DFT results

Calculations on Ga4ScAlN6 (space group Cm) (-2.4% uniaxial strain along [001]) with DFT (PBE) yield a calculated band gap of 2.3 eV. With HSE06@PBE, we obtain for CsGeI3 (space group Pnma) a calculated band gap of 2.9 eV. As measured, CsGeI3 (phase not stated) has a band gap of 1.6 eV (298 K, direct, p-type, approximate). Calculations on 3C-BaRuO3 with HSEsol yield a calculated band gap of 0.0 eV. Calculations on a sheet of SnSe2 with hybrid DFT (HSE06) yield a calculated band gap of 1.4 eV. With GW (G₀W₀@PBEsol), we obtain for ordered GaP0.5As0.5 (space group P3m1) a calculated band gap of 1.7 eV. When GaP0.5As0.5 (alloy, F-43m) is measured, the band gap is 2.0 eV (300 K). Calculations on In7GaTeSe7 (space group P3m1) with HSE06@PBE yield a calculated band gap of 0.6 eV. Calculations on ZrSn3C4 (space group P-43m) (+1.5% uniaxial strain along [001], other dimensions held) with HSE06@PBE yield a calculated band gap of 2.6 eV. Calculations on BiScO3 (space group Pm-3m) with DFT (PBEsol) yield a calculated band gap of 0.8 eV. With DFT (PBE), we obtain for Y2InP3 (space group P-6m2) a calculated band gap of 0.0 eV. With GW (G₀W₀@PBE), we obtain for half-Heusler ZrNiSn (space group F-43m) (remark: doubtful: the step to a band edge, which was taken from another method's bands, may not hold here) a calculated band gap of 1.0 eV. Measurements on it find a band gap of 0.46 eV (activation of high-temperature resistivity). Calculations on Zn2GeP2Cl2 (space group C2) with HSE06@PBE yield a calculated band gap of 1.5 eV. With DFT (PBE), we obtain for a sheet of BiVBr6 (+1% uniaxial strain along a shortest lattice vector) (remark: doubtful: the gap is so narrow that the bands may be crossed or inverted) a calculated band gap of 0.1 eV.